formula; space group; case; method; volume [Å³ per atom]; measured
CuPt-ordered Ga0.5Al0.5As; -; +0.75% biaxial strain in the (0001) plane; SevenNet-0 (machine-learned potential); 23.9; -
Zn4SSe2Te; Pmm2; -; r2SCAN; 23.3; -
ScPd2Zn3; P4mm; -; PET-MAD-S 1.6 (machine-learned potential); 15.3; -
HgS; P63mc; -; PET-OMat-S (machine-learned potential); 27.0; HgS (F-43m): volume = 25.05 Å³/atom (diffraction)
SrZn2GaGe; Imm2; -; r2SCAN; 20.1; -
Ti4PAsBiSb; P2/m; -; r2SCAN; 19.2; -
PbSiGe2; Pmm2; -; HISS; 25.5; -
Au2SnSb; R-3m; -1.5% biaxial strain in the (11-20) plane; HSE06; 22.9; -
Cs2PtSTe; Imm2; -; PBEsol; 32.5; -
CaIr2SiGe; I4mm; -; vdW-DF-cx; 17.2; -
YSc3In4; I4/mmm; -; SevenNet-l3i5 (machine-learned potential); 23.7; -
LiHfPtIn; F-43m; -; MACE-MPA-0 (machine-learned potential); 17.0; -